Calculated properties

Q: What does DFT-PBE give for the point defect V(Ti)× in rock-salt TiN (Fm3̄m) (32-atom simulation cell, Ti-rich chemical potentials) (remark: doubtful: it includes the strain energy of another functional's geometry)?
A: The ΔEf is 3.16 eV.

Task: estimate the DFT (LDA) result for CdI2-type MgI₂.
Answer: volume 32.6 Å^3/atom
In experiments on it, the volume is 34.18 Å³/atom (150 K, diffraction).

Task: estimate the DFT-PBE result for Al3 Ga1 N6 Sc1 Y1 (C2).
Answer: average distance between Ga and its 6 nearest neighbours 2.198 Å and average distance between Y and its 6 nearest neighbours 2.309 Å

Q: What does DFT-PBE give for Al1 Mg1(101̄0) (R3̄m) (5.3-Å-thick slab)?
A: The mean nearest-neighbour (NN) spacing is 2.834 Å, the film thickness measured between the outermost atomic centers is 4.513 Å and the shortest interatomic distance is 2.811 Å.

Task: estimate the PET-MAD-S 1.6 (machine-learned potential) result for Al1 As2 Bi2 Ga2 In1 (Pm).
Answer: volume 28.7 Å^3/atom

Q: What does MACE-MPA-0 (machine-learned potential) give for the point defect Y(Al)× in Al2 N4 Sc1 Y1 (R3̄m) (supercell size: 32 atoms, reference: pure elements)?
A: The ΔEf is 0.49 eV.

Q: What does DFT (LDA) give for Hf1 N3 W1 Zr1(010) (Imm2) (8.9-Å-thick slab) (remark: doubtful: it includes the strain energy of another functional's geometry)?
A: The surface energy per unit area is 1.90 J m⁻².

Task: estimate the DFT-PBE result for In(0001) (R3̄m) (9.8-Å-thick slab).
Answer: mean nearest-neighbour (NN) spacing 3.289 Å, film thickness measured between the outermost atomic centers 7.780 Å and shortest interatomic distance 3.251 Å

Task: estimate the hybrid DFT (HSE06) result for Bi1 Br1 O2 Sr1(100) (Cmcm) (8.8-Å-thick slab).
Answer: CBM depth below vacuum 4.16 eV

Q: What does DFT (r2SCAN) give for rutile SnO₂(100) (14.5-Å-thick slab)?
A: The surface energy per unit area is 1.46 J m⁻².

Task: estimate the DFT (LDA) result for an ultrathin sheet of alpha-GeS (2-layer-thick film).
Answer: valence band maximum below the vacuum level 4.82 eV
When GeS (orthorhombic (GeS-type, Pnma)) is measured, the ionisation energy is 5.7 eV (photoemission).

Q: What does DFT (r2SCAN) give for an ultrathin sheet of Se6 Sn2 Ti1 (C2/m) (1L nanosheet)?
A: The work function is 5.80 eV.